Calculated properties

Ni3P in I-4; GGA-PBEsol; volume per atom: 11 Å^3/atom [lab value: volume = 10.98 Å³/atom (diffraction)]